At the GW (G0W0 from HSE06) level, SOD-MgO shows a calculated bandgap of 5.92 eV. When MgO (Fm-3m) is measured, the band gap is 7.7 eV (approximate).

At the HSE level, NaScSSe [P3m1] (remark: doubtful) shows a directionally averaged hole effective mass (harmonic mean) of 0.460 m0.

According to r²SCAN, K2AcSbSe4 [P2/m] (remark: without LO-TO splitting) has a maximum zone-center phonon frequency (no LO-TO splitting) of 165 1/cm.

According to DFT-LDA, Cd2Pb3SeTe4 [R-3m] has a mean atomic volume of 28.8 Å^3/atom.

According to GGA-PBEsol, IrCsS2 [R-3m] (remark: without LO-TO splitting) has a maximum zone-center phonon frequency (no LO-TO splitting) of 337 1/cm.

According to r²SCAN, VCs2I3F [Immm] (uniaxially strained by +2% along [010]) has a net magnetic moment μ of 0.43 Bohr magnetons per atom.

At the HSE03 level, TaRuP [F-43m] shows a calculated bandgap of 1.08 eV.

At the HSE level, YKSTe [R3m] shows a mean atomic volume of 30.4 Å^3/atom.

According to SCAN, SnAg [Pmma] (lattice fixed to that of AgAl) has an electronic density of states near the Fermi level (within about 0.2 eV) of 0.316 states/eV per atom and a ⟨v_F⟩ of 10.71 10⁵ m/s.

At the HSE level, Heusler Pd2MnGe (remark: without LO-TO splitting) shows a maximum zone-center phonon frequency (no LO-TO splitting) of 205 1/cm.

According to MACE-MPA-0 (machine-learned potential), hcp Cd [P63/mmc] has a mean atomic volume of 23.0 Å^3/atom. As measured, it has a volume of 21.59 Å³/atom (diffraction).

According to HSE, Zn3Mg2S4Te [R3m] ((0001) in-plane biaxial strain of +0.75%) has a calculated bandgap of 1.19 eV.

According to DFT-LDA, SrZrAu2 [P4/mmm] has an electronic density of states near the Fermi level (within about 0.2 eV) of 0.918 states/eV per atom and a ⟨v_F⟩ of 3.465 10⁵ m/s.

At the HSE06+BSE level, LiNaS [P4_2/mmc] shows a refractive index at 589 nm including excitonic effects of 2.219.

According to MS-B86bl, W2Ti2C3 [I4/mmm] (remark: doubtful: it includes the strain energy of another functional's geometry) has a ΔH_f of -0.35 eV atom⁻¹.

At the GGA-PBEsol level, BiCdInBr5Cl [P1] shows a ΔH_f of -0.91 eV atom⁻¹.

According to Stillinger-Weber (force field), Hg3CdTe4 [I-42m] (shear strain of +2.25% between the [001] and [110] directions) (remark: without LO-TO splitting) has a maximum zone-center phonon frequency (no LO-TO splitting) of 187 1/cm.

At the PET-OMat-S (machine-learned potential) level, AlGaScN3 [I4mm] (at 5 GPa) shows a mean atomic volume of 9.8 Å^3/atom.

At the HSE level, Ga2BN2P [Imm2] (+1% uniaxial strain along [001]) shows a calculated min. direct gap of 2.357 eV.

According to HSE06+D3(BJ), Ge2S3Te [Pm] has a mean atomic volume of 20.8 Å^3/atom.

According to optB88-vdW, La3AsPSe [C2/c] (remark: doubtful: it includes the strain energy of another functional's geometry) has a ΔH_f of -1.85 eV atom⁻¹.

At the r²SCAN level, BiHgOS [C2] shows a ΔH_f of -0.71 eV atom⁻¹.

At the GGA-PBEsol level, Sn3CGe2 [I-4m2] shows a mean atomic volume of 23.9 Å^3/atom.

At the HSE level, Sc2CuAgSe4 [I-4] (at 4 GPa) shows a calculated bandgap of 2.26 eV.

At the r²SCAN level, Al2Ga3BAs6 [P3m1] ((0001) in-plane biaxial strain of +1.6%) shows a mean atomic volume of 21.9 Å^3/atom.

At the TM level, CuTlS [P4/nmm] (remark: doubtful: it includes the strain energy of another functional's geometry) shows a ΔH_f of -0.28 eV atom⁻¹. When CuTlS (P4/nmm) is measured, the formation enthalpy is -88.31 kJ/mol, or -0.3051 eV/atom (298 K, EMF of cells with a Cu+ solid electrolyte).

According to LDA+SOC, Ru2LaSiAs [I4mm] ((001) in-plane biaxial strain of -1%) has an electronic density of states near the Fermi level (within about 0.2 eV) of 0.480 states/eV per atom.

According to PET-OMAD-S (machine-learned potential), Ag2In2SeTe3 [C2] has an arithmetic mean of the Voigt and Reuss shear moduli of 13.81 GPa, an isotropic Young's modulus in the Voigt–Reuss–Hill (VRH) scheme of 37.44 GPa, a Poisson's ratio ν_H in the Hill approximation of 0.355, a polycrystalline longitudinal sound velocity of 3.214 km/s, a transverse sound velocity v_t of the polycrystalline aggregate of 1.522 km/s and a Debye temperature from elastic constants of 161.3 K.

According to GW (G0W0 from r²SCAN), CdMgSSe [P3m1] ((0001) in-plane biaxial strain of +3%, no out-of-plane cell relaxation) has a calculated bandgap of 2.46 eV.

According to GGA-PBEsol, Zn3RhSc2 [R-3m] (remark: without LO-TO splitting) has a maximum zone-center phonon frequency (no LO-TO splitting) of 299 1/cm.

At the HSE level, La3Sb2Te [P-3m1] shows a mean atomic volume of 34.5 Å^3/atom.

According to DFT-LDA, Lu2SiS [R-3m] has an electronic density of states near the Fermi level (within about 0.2 eV) of 0.289 states/eV per atom and a ⟨v_F⟩ of 4.613 10⁵ m/s.